Simulation summary

Crystal  Symmetry  System  measured  Method  Volume per atom [A^3/atom]
CoSbS  P213  no spin  CoSbS (Pmn21): volume 17.15 Å³/atom (diffraction)  PBE  16.7
KTaSe3 (potassium tantalum selenide)  C2221, No. 20  -  -  HSE06  28.7
RbNbO3 (rubidium niobium oxide)  Cmcm, No. 63  -  RbNbO3 (P-1): volume 17.24 Å³/atom (diffraction)  r²SCAN  21.7
BaPbF6 (barium lead fluoride)  R-3m, No. 166  -  volume 15.08 Å³/atom (diffraction)  HSE06  16.2